DFT results

NiCs2As2 in Cmcm, No. 63 by r2SCAN+rVV10 with independent particles and HSE06's gap -> electronic contribution to the relative permittivity at the independent-particle level 7.09, spread in the absorption edge across light polarizations 0.30 eV, photovoltaic efficiency limit for an absorber thickness of 500 nm 22.7 %, optical absorption coefficient α at 589 nm 5.57 per μm
Sn2Rb3Br9 in P3m1, No. 156 by r2SCAN+rVV10 with independent particles and HSE06's gap -> electronic contribution to the relative permittivity at the independent-particle level 5.40, spread in the absorption edge across light polarizations 0.02 eV, photovoltaic efficiency limit for an absorber thickness of 50 nm 17.6 %, optical absorption coefficient α at 589 nm 11.54 per μm
BeCN2 in I-4m2, No. 119, gap: HSE06, wavelength: 589, thickness: 500 by r2SCAN with independent particles and HSE06's gap -> electronic contribution to the relative permittivity at the independent-particle level 3.72
Au3Na2KH9 in I4/mmm, No. 139 by an independent-particle absorption spectrum (r2SCAN, shifted to HSE06's gap) -> electronic contribution to the relative permittivity at the independent-particle level 10.90, independent-particle birefringence Δn in the long-wavelength limit 1.118, index of refraction n(λ → ∞) at the independent-particle level 3.30, spread in the absorption edge across light polarizations 0.84 eV, calculated absorption onset relative to the band gap 0.07 eV
Ba3Zn2As2O2 in R-3m by r2SCAN with independent particles and r2SCAN's gap -> electronic contribution to the relative permittivity at the independent-particle level 8.08, spread in the absorption edge across light polarizations 0.35 eV
GaBr2O6Cl in P1, No. 1, gap: HSE06, wavelength: 589, thickness: 500 by r2SCAN with independent particles and HSE06's gap -> electronic contribution to the relative permittivity at the independent-particle level 3.06
W2In2O7 in P-1, No. 2 by r2SCAN with independent particles and HSE06's gap -> electronic contribution to the relative permittivity at the independent-particle level 5.99, spread in the absorption edge across light polarizations 0.14 eV, photovoltaic efficiency limit for an absorber thickness of 500 nm 25.2 %, optical absorption coefficient α at 589 nm 17.23 per μm
NaAsTe2 in C2/c, No. 15 by an independent-particle absorption spectrum (r2SCAN, shifted to HSE06's gap) -> electronic contribution to the relative permittivity at the independent-particle level 11.23, independent-particle birefringence Δn in the long-wavelength limit 1.398, index of refraction n(λ → ∞) at the independent-particle level 3.35, spread in the absorption edge across light polarizations 0.39 eV, calculated absorption onset relative to the band gap 0.16 eV
Mg4KAs3 in R-3m, No. 166, gap: HSE06, wavelength: 589, thickness: 500 by PBE with independent particles and HSE06's gap -> electronic contribution to the relative permittivity at the independent-particle level 7.77
indium(III) bromide in C2/m, No. 12 by r2SCAN+rVV10 with independent particles and HSE06's gap -> electronic contribution to the relative permittivity at the independent-particle level 4.00, Abbe value 20.8, spread in the absorption edge across light polarizations 0.14 eV, photovoltaic efficiency limit for an absorber thickness of 500 nm 0.2 %, optical absorption coefficient α at 589 nm 0.00 per μm
antimony tetroxide in Pnna, No. 52 by r2SCAN+rVV10 with independent particles and HSE06's gap -> electronic contribution to the relative permittivity at the independent-particle level 4.58, Abbe value 21.7, spread in the absorption edge across light polarizations 0.38 eV, optical absorption coefficient α at 589 nm 0.00 per μm
NbNaTe2 in P63/mmc, No. 194, gap: HSE06, wavelength: 1064, thickness: 500 by r2SCAN+rVV10 with independent particles and HSE06's gap -> electronic contribution to the relative permittivity at the independent-particle level 13.38
HgCsSbSe3 in Cmcm, No. 63, gap: own, wavelength: 2000, thickness: 500 by r2SCAN+rVV10 with independent particles and r2SCAN+rVV10's gap -> electronic contribution to the relative permittivity at the independent-particle level 12.29
AlSnO3 in P-31m by r2SCAN+rVV10 with independent particles and G0W0's gap -> electronic contribution to the relative permittivity at the independent-particle level 3.34
RbNbS3 in Cmc21, gap: HSE06, wavelength: 589, thickness: 500 by r2SCAN with independent particles and HSE06's gap -> electronic contribution to the relative permittivity at the independent-particle level 6.80
magnesium iron hydride in Fm-3m, No. 225 by r2SCAN with independent particles and r2SCAN's gap -> electronic contribution to the relative permittivity at the independent-particle level 5.05, spread in the absorption edge across light polarizations 0.00 eV
ScCuBaTe3 in Cmcm, No. 63 by an independent-particle absorption spectrum (r2SCAN, shifted to HSE06's gap) -> electronic contribution to the relative permittivity at the independent-particle level 8.85, independent-particle birefringence Δn in the long-wavelength limit 0.208, index of refraction n(λ → ∞) at the independent-particle level 2.97, spread in the absorption edge across light polarizations 0.58 eV, calculated absorption onset relative to the band gap 0.39 eV
antimony telluroiodide in C2/m, No. 12 by an independent-particle absorption spectrum (r2SCAN, shifted to HSE06's gap) -> electronic contribution to the relative permittivity at the independent-particle level 12.11, calculated absorption onset relative to the band gap 0.42 eV
CdMgK2P2 in Ibam, No. 72 by r2SCAN+rVV10 with independent particles and r2SCAN+rVV10's gap -> electronic contribution to the relative permittivity at the independent-particle level 7.10, spread in the absorption edge across light polarizations 0.42 eV
K4BeAs2 in R-3m by r2SCAN+rVV10 with independent particles and r2SCAN+rVV10's gap -> electronic contribution to the relative permittivity at the independent-particle level 5.02, spread in the absorption edge across light polarizations 0.14 eV
BaKAs in F-43m, No. 216 by an independent-particle absorption spectrum (r2SCAN+rVV10, shifted to HSE06's gap) -> electronic contribution to the relative permittivity at the independent-particle level 5.85, independent-particle birefringence Δn in the long-wavelength limit 0.000, index of refraction n(λ → ∞) at the independent-particle level 2.42, spread in the absorption edge across light polarizations 0.00 eV, calculated absorption onset relative to the band gap 0.45 eV
VCs2OF5 in I4mm, No. 107, gap: HSE06, wavelength: 228, thickness: 500 by r2SCAN with independent particles and HSE06's gap -> electronic contribution to the relative permittivity at the independent-particle level 2.53
ZnCuAsSe4 in I-4, No. 82 by r2SCAN+rVV10 with independent particles and HSE06's gap -> electronic contribution to the relative permittivity at the independent-particle level 10.79, spread in the absorption edge across light polarizations 0.13 eV, optical absorption coefficient α at 589 nm 43.84 per μm
BiTl2F5 in Amm2, No. 38, gap: HSE06, wavelength: 589, thickness: 500 by r2SCAN+rVV10 with independent particles and HSE06's gap -> electronic contribution to the relative permittivity at the independent-particle level 3.67
CdBaSbH in Pmn21, No. 31 by r2SCAN with independent particles and r2SCAN's gap -> electronic contribution to the relative permittivity at the independent-particle level 10.28, spread in the absorption edge across light polarizations 0.14 eV
β-GaSe in P63/mmc by r2SCAN+rVV10 with independent particles and HSE06's gap -> electronic contribution to the relative permittivity at the independent-particle level 7.20, spread in the absorption edge across light polarizations 1.30 eV, photovoltaic efficiency limit for an absorber thickness of 500 nm 18.3 %, optical absorption coefficient α at 589 nm 1.05 per μm; vs experimental value: electronic permittivity = 7.44 (hexagonal, in the basal plane)
CuNaCO3 in P21/m, No. 11 by r2SCAN+rVV10 with independent particles and HSE06's gap -> electronic contribution to the relative permittivity at the independent-particle level 3.45, Abbe value 15.6, spread in the absorption edge across light polarizations 1.23 eV, photovoltaic efficiency limit for an absorber thickness of 500 nm 0.8 %, optical absorption coefficient α at 589 nm 0.00 per μm
TlKTe2 in P-6m2, No. 187, gap: own, wavelength: 2000, thickness: 500 by r2SCAN+rVV10 with independent particles and r2SCAN+rVV10's gap -> electronic contribution to the relative permittivity at the independent-particle level 7.46
LiNbMoO6 in P-421m by r2SCAN with independent particles and HSE06's gap -> electronic contribution to the relative permittivity at the independent-particle level 5.38, Abbe value 17.8, spread in the absorption edge across light polarizations 0.01 eV, optical absorption coefficient α at 589 nm 0.00 per μm
uranyl bromide in Cmmm, No. 65 by r2SCAN+rVV10 with independent particles and HSE06's gap -> electronic contribution to the relative permittivity at the independent-particle level 3.77, Abbe value 14.2, spread in the absorption edge across light polarizations 0.50 eV, photovoltaic efficiency limit for an absorber thickness of 500 nm 2.6 %, optical absorption coefficient α at 589 nm 0.00 per μm
Ag2TmAsS4 in P2, No. 3, gap: HSE06, wavelength: 589, thickness: 500 by PBE with independent particles and HSE06's gap -> electronic contribution to the relative permittivity at the independent-particle level 9.66
WZ indium phosphide by r2SCAN+rVV10 with independent particles and HSE06's gap -> electronic contribution to the relative permittivity at the independent-particle level 8.89, spread in the absorption edge across light polarizations 0.10 eV, photovoltaic efficiency limit for an absorber thickness of 500 nm 29.0 %, optical absorption coefficient α at 589 nm 4.29 per μm; vs experimental value: InP (F-43m): electronic permittivity = 9.61